B2 nickel monoaluminide
functional: DFT (PBEsol)
density of states within about 0.2 eV of the Fermi level: 0.410 states/eV per atom
mean Fermi velocity: 7.079 10⁵ m/s
shear modulus (Hill average): 79.48 GPa
Young's modulus (Hill average): 206.9 GPa
elastic constant C11: 225.2 GPa
elastic constant C12: 148.2 GPa
measured: shear modulus = 71.5 GPa (polycrystal, 295 K), Young's modulus = 206 GPa (B2), C11 = 212 GPa, C12 = 135.4 GPa (single crystal)

ordered Hf$_{0.5}$Ti$_{0.5}$Se$_{2}$ [P$\bar{3}$m1, #164], under uniaxial strain of +2% in the [11$\bar{2}$0] direction
functional: DFT-LDA
density of states within about 0.2 eV of the Fermi level: 0.210 states/eV per atom

Cs$_{3}$CoBr$_{5}$ [I4/mcm, #140]
functional: TPSS
largest spin moment on one atom: 2.427 μB

normal spinel Mg2SnO4 [Fd-3m]
functional: HSE06 hybrid DFT
calculated band gap: 3.53 eV

TiCoPd$_{3}$Si$_{10}$ [R3m, #160]
functional: PET-OMat-S (machine-learned potential)
bulk modulus: 124 GPa

BaSr$_{2}$Ti$_{3}$O$_{9}$ [P4/mmm, #123], -0.8% equibiaxial strain in (001)
functional: r2SCAN meta-GGA
volume: 12.1 Å³/atom

WTiO$_{4}$ [Pmmm, #47], (100) plane strained biaxially by +3%, remaining dimensions unchanged
functional: DFT (PBEsol)
calculated band gap: 0.00 eV

Fe2CO [R-3m], spins ferromagnetic
functional: DFT-LDA
density of states within about 0.4 eV of the Fermi level: 0.948 states/eV per atom
spin polarisation near the Fermi level: -63.87 %
largest spin moment on one atom: 1.741 μB

2H-tungsten diselenide, (0001) plane strained biaxially by -3%, remaining dimensions unchanged
functional: PBE+D3(BJ)
mean electron mass: 0.36 m_e

VNbO4 [Cmmm]
functional: PBEsol+U
net moment: 0.33 μB/atom

KSe (dipotassium diselenide) [P$\bar{6}$2m, #189]
functional: DFT (PBEsol)
lowest optical phonon at the zone centre (negative if imaginary): 42.49 cm⁻¹

ordered Mg$_{0.5}$Hg$_{0.5}$S [P$\bar{4}$m2, #115]
functional: PET-MAD-S 1.6+D3(BJ) (machine-learned potential)
elastic constant C44: 24.06 GPa
Poisson's ratio (Hill average): 0.376
longitudinal speed of sound in a polycrystal: 3.997 km/s
transverse speed of sound in a polycrystal: 1.784 km/s
elastic Debye temperature: 207.9 K

Hf$_{2}$ZrCr$_{2}$Si$_{3}$ [Cmcm, #63]
functional: DFT (PBE)
volume: 16.0 Å³/atom

TiO$_{2}$ (titania) [P3$_{1}$21, #152], under uniaxial strain of -0.5% in the [0001] direction
functional: WC
volume: 19.5 Å³/atom
measured: unstrained TiO2 (P42/mnm): volume = 10.39 Å³/atom (300 K, diffraction)

Bi$_{2}$RuAlO$_{6}$ [R$\bar{3}$, #148]
functional: WC
net moment: 0.10 μB/atom

ordered In$_{0.5}$Ga$_{0.5}$Se, nanosheet, -0.75% in-plane biaxial strain
functional: DFT (PBE)
hole mass (harmonic mean over directions): 3.841 m_e
energy relative to the unstrained cell: 1.073 meV/atom
mean in-plane stress, positive in tension: -0.565 N/m

ordered NbAs$_{0.75}$P$_{0.25}$ [C2, #5], -1.6% equibiaxial strain in (010)
functional: r2SCAN meta-GGA
lattice constant a: 4.770 Å
lattice constant b: 11.85 Å
lattice constant c: 4.772 Å
density: 7.722 g/cm³
mean distance to the nearest neighbour: 2.569 Å
shortest distance from Nb to its first shell of neighbours: 2.557 Å

Sr$_{3}$Si$_{2}$P$_{4}$ [C2/c, #15], in the unit cell of Sr$_{3}$Si$_{2}$As$_{4}$
functional: DFT (PBEsol)
remark: without LO-TO splitting
top optical phonon: 466 cm-1

ordered Sc$_{0.5}$In$_{0.5}$N [R$\bar{3}$m, #166], under uniaxial strain of -3% in the [0001] direction
functional: HSE03
calculated band gap: 3.00 eV

cubic PbHfO3 [Pm-3m]
functional: DFT (PBEsol)
Poisson's ratio (Hill average): 0.281
longitudinal speed of sound in a polycrystal: 5.417 km/s
transverse speed of sound in a polycrystal: 2.988 km/s
elastic Debye temperature: 412.7 K

GaS (gallium(II) sulfide), nanosheet
functional: MS2
calculated band gap: 2.73 eV

CoCuAl [Pmmm]
functional: MACE-MPA-0 (machine-learned potential)
lowest optical phonon at the zone centre (negative if imaginary): -106.6 cm⁻¹

zinc-blende indium(III) phosphide [F$\bar{4}$3m, #216]
functional: DFT (PBE)
remark: without LO-TO splitting
top optical phonon: 283 cm-1
measured: highest zone-centre phonon = 304 cm⁻¹ (at room temperature, by Raman scattering, on a single crystal)

Al$_{3}$SbAs$_{2}$ [P3m1, #156], -1.5% equibiaxial strain in (0001)
functional: DFT-LDA
mean electron mass: 0.33 m_e